## ordered Ge₁.₅Si₁.₅N₄ (space group No. 44)
DFT-LDA results
mean atomic volume: 9 Å3/atom

## ordered Sn₀.₁₂₅Ge₀.₈₇₅ (space group No. 156)
GFN1-xTB (tight binding) results
mean atomic volume: 25 Å3/atom

## Ba3ZrTi2Se9 (space group P4mm), -1.2% biaxial strain in the (100) plane
DFT (PBEsol) results
mean atomic volume: 26 Å3/atom

## magnesium tin oxide (MgSnO₂) (space group No. 99)
PBE+D3(BJ) results
mean atomic volume: 17 Å3/atom

## GaScSi₂O₇ (space group No. 5)
DFT (PBE) results
mean atomic volume: 11 Å3/atom

## potassium sulfide (K₂S₃) (space group No. 36)
DFT (r2SCAN) results
mean atomic volume: 27 Å3/atom
expt.: volume = 27.08 Å³/atom (diffraction)

## Pd-Ir compound PdIr (space group No. 166)
DFT (PBE) results
mean atomic volume: 15 Å3/atom

## SiO2 (space group P6222), +1.6% biaxial strain in the (10-10) plane
non-SCC DFTB (tight binding) results
mean atomic volume: 13 Å3/atom
expt.: unstrained SiO2 (P6222): volume = 13.23 Å³/atom (diffraction)

## yttrium titanium germanide (YTiGe) (space group No. 129), -1.2% biaxial strain in the (001) plane
MACE-MPA-0 (machine-learned potential) results
mean atomic volume: 21 Å3/atom
expt.: unstrained YTiGe (P4/nmm): volume = 20.85 Å³/atom (diffraction)

## ordered W₀.₅Mo₀.₅Al₅ (space group No. 149), -0.5% uniaxial strain along [1-100]
PET-MAD-S 1.6 (machine-learned potential) results
mean atomic volume: 15 Å3/atom

## Ti-Cu compound TiCu (space group No. 129)
PET-MAD-S 1.6 (machine-learned potential) results
mean atomic volume: 14 Å3/atom
expt.: volume = 14.22 Å³/atom (diffraction)

## indium aluminum oxide (InAlO₃) (space group No. 160), -2% biaxial strain in the (11-20) plane
r²SCAN+rVV10 results
mean atomic volume: 11 Å3/atom

## B₃AlIn₂N₆ (space group No. 157)
DFT (r2SCAN) results
mean atomic volume: 10 Å3/atom

## silver nickel fluoride (AgNi₃F₇) (space group No. 74)
PBE+U results
mean atomic volume: 12 Å3/atom

## CsFeTiO4 (space group Imm2)
PBE+U results
mean atomic volume: 21 Å3/atom

## B1 YSb
PET-OMat-S (machine-learned potential) results
mean atomic volume: 30 Å3/atom
expt.: volume = 29.28 Å³/atom (diffraction)

## mercury titanium manganese oxide (Hg₂TiMnO₆) (space group No. 123)
SevenNet-l3i5 (machine-learned potential) results
mean atomic volume: 12 Å3/atom

## KLiTi4O8 (space group F-43m)
MACE-MPA-0 (machine-learned potential) results
mean atomic volume: 12 Å3/atom

## Pt3PdZn4 (space group Pmm2), +1.5% biaxial strain in the (001) plane
SevenNet-l3i5 (machine-learned potential) results
mean atomic volume: 15 Å3/atom

## copper indium aluminum sulfide (CuInAl₄S₈) (space group No. 160), -0.5% biaxial strain in the (11-20) plane
DFT (PBE) results
mean atomic volume: 19 Å3/atom

## ordered Hf₀.₂₅Zr₀.₅Ti₀.₂₅O₂ (space group No. 6), -3% biaxial strain in the (001) plane
SevenNet-l3i5+D3(BJ) (machine-learned potential) results
mean atomic volume: 19 Å3/atom

## strontium lead titanium oxide (Sr₂PbTiO₆) (space group No. 99)
DFT (PBEsol) results
mean atomic volume: 14 Å3/atom

## Fe-Co-Ni compound FeCoNi₂ (space group No. 25), -1% biaxial strain in the (001) plane
PET-OMat-S (machine-learned potential) results
mean atomic volume: 11 Å3/atom

## AgGaO2 (space group R3m)
DFT (PBE) results
mean atomic volume: 12 Å3/atom
expt.: AgGaO2 (Pna21): volume = 13.59 Å³/atom (293 K, diffraction)

## ordered Ga₀.₅In₀.₅As₀.₅Sb₀.₅ (space group No. 160), +4.5% uniaxial strain along [0001]
SevenNet-0 (machine-learned potential) results
mean atomic volume: 30 Å3/atom

## ordered In₀.₇₅Al₀.₂₅N (space group No. 6), -1% uniaxial strain along [100]
DFT (PBEsol) results
mean atomic volume: 14 Å3/atom

## cadmium zinc telluride (CdZn₂Te₃) (space group No. 20), +0.75% biaxial strain in the (100) plane
revPBE+D3 results
mean atomic volume: 31 Å3/atom

## MoCrO₅S (space group No. 6), -1% biaxial strain in the (001) plane
DFT-LDA results
remark: doubtful: it relaxed to a cell whose proportions differ from the given one's by over 8%
mean atomic volume: 15 Å3/atom

## Ni-Hg-Sn compound Ni₂HgSn (space group No. 183)
DFT (PBEsol) results
mean atomic volume: 17 Å3/atom

## ordered Sn₀.₄Ge₀.₂Si₀.₄ (space group No. 160), -2% biaxial strain in the (0001) plane
GFN1-xTB (tight binding) results
mean atomic volume: 26 Å3/atom

## scandium indium gallium nitride (ScInGaN₃) (space group No. 44), -2.4% biaxial strain in the (001) plane
PET-OMat-S (machine-learned potential) results
mean atomic volume: 14 Å3/atom

## Pt-Ni compound PtNi₅ (space group No. 65), +1% uniaxial strain along [001]
MACE-MPA-0 (machine-learned potential) results
mean atomic volume: 12 Å3/atom